DFT results

MgBePb2P4 in I-4 by WC => computed E_g^dir 0.250 eV
Cs4AuBr2Cl in P2/m by mBEEF (remark: doubtful) => hole eff. mass (directional harmonic avg.) 2.692 m₀
ScGaN2 in P3m1, -3% strain applied along the [1-100] axis by DFT-HSE06 => V/N 12.8 Å³ per atom
Ti2CuPtGa2 in P-6m2 by OFR2 => DOS within ~0.2 eV of E_F 0.782 states/eV per atom
Ba3Sr5Si16 in Pm by PET-OMAD-S (machine-learned potential) => polycrystalline transverse sound velocity 2.342 km/s, elastic Debye temperature θ_D 262.1 K
Rb2PdSeS in C2/m by DFT-PBEsol => polycrystalline transverse sound velocity 1.810 km/s, elastic Debye temperature θ_D 200.1 K
MoPt2-type WPt2, at 4 gigapascals by DFT-HSE06 => lowest zone-center optical phonon frequency (negative if imaginary) 117.1 1/cm
BeMg3TeS3 in R3m by DFT-PBEsol => ε(0) 7.9
MoRh2Al in I4/mmm by DFT (LDA) => magnetization M 0.00 μB per atom
CaCu4In in F-43m by DFT-r2SCAN => room-temperature resistivity 14.5 micro-ohm cm
AgInGeTe2S2 in C2 by DFT-PBEsol => CBM effective mass 0.43 m₀
InAlSb2 in R3m by PBEsol+D3 (remark: doubtful: it includes the strain energy of another functional's geometry) => relative energy vs. the P-4m2 polymorph 6.17 meV per atom
Ga3BN4 in P-43m by TPSS => V/N 10.0 Å³ per atom
CdGaSbSe in R3m by HSE12 => computed E_g^dir 1.270 eV
BN (boron nitride) in Fmm2, strained +6.75% in shear between [001] and [100] by rSCAN => computed E_g^dir 5.187 eV [experimental value: BN (hexagonal (h-BN), P63/mmc): smallest direct gap 6.45 eV (film, doped, 300 K, photocurrent excitation spectroscopy)]
Nb2PdC in R-3m by optB88-vdW => enthalpy of formation -0.48 eV/atom
Nb3CrC4 in Pm-3m, -1% biaxial strain in the (001) plane by LAK => magnetization M 0.30 μB per atom
Ga3AlSb4 in P-43m by DFT-r2SCAN => ρ 5.168 g/cm³, average nearest-neighbour interatomic distance 2.661 Å, cell parameter a 6.148 Å, average Sb-site bond length (4 nearest neighbors) 2.662 Å
In2Al2NSb3 in P3m1 by DFT-HSE06 => elastic Debye temperature θ_D 220.7 K
Heusler TaCo2Al, -2.25% strain applied along the [110] axis by DFT-r2SCAN (remark: without LO-TO splitting) => highest-frequency Γ mode without LO–TO splitting 348 1/cm
TiSn in P63/mmc by SOGGA (remark: doubtful: it relaxed to a cell whose proportions differ from the given one's by over 8%; without LO-TO splitting) => highest-frequency Γ mode without LO–TO splitting 286 1/cm
Rb2CaCdF6 in Fm-3m by DFT-r2SCAN (remark: without LO-TO splitting) => highest-frequency Γ mode without LO–TO splitting 497 1/cm
LuSbO4 in I41/a by vdW-DF2 (remark: without LO-TO splitting) => highest-frequency Γ mode without LO–TO splitting 664 1/cm
IrAl7 in Cmmm by DFT-PBEsol => V/N 15.1 Å³ per atom
Li4OBr2 in I4/mmm by PET-MAD-S 1.6 (machine-learned potential) (remark: without LO-TO splitting) => highest-frequency Γ mode without LO–TO splitting 532 1/cm
RbICl2 (rubidium dichloroiodide) in P63/mmc by optB88-vdW => V/N 45.8 Å³ per atom
BaMg5P4 in P-3m1 by SevenNet-0+D3(BJ) (machine-learned potential) => enthalpy of formation -0.80 eV/atom
YCuOS in R-3m by DFT-PBEsol => enthalpy of formation -2.11 eV/atom
La2Hf2O7 (lanthanum hafnate) in C2/m by M06-SX => computed electronic band gap 5.70 eV [experimental value: La2Hf2O7 (amorphous): optical gap 5.45 eV (film, indirect, annealed at 900 C, transmittance Tauc plot)]
MgSiPSb in I212121 by r²SCAN+D4+SOC => V/N 24.8 Å³ per atom
Be2CdZn3Se6 in P3m1 by DFT-r2SCAN => ρ 5.080 g/cm³, average nearest-neighbour interatomic distance 2.364 Å, cell parameter a 3.922 Å, c lattice constant 19.64 Å, average Be-site bond length (4 nearest neighbors) 2.328 Å
InB2P2Sb in P3m1 by PET-MAD-S 1.6 (machine-learned potential) => bulk modulus B 91 GPa